Computed values

[GGA-PBE] monoclinic GaAlO3, (001)-oriented surface, 11.0 Å thick film: calculated direct band gap = 1.769 eV [lab value: GaAlO3 (alloy, R-3c): band gap 6.45 eV (film, XPS energy-loss onset)]
[GGA-PBEsol] AgCuClBr (space group P3m1), (11-20) surface, 6.0 Å film: calculated direct band gap = 1.516 eV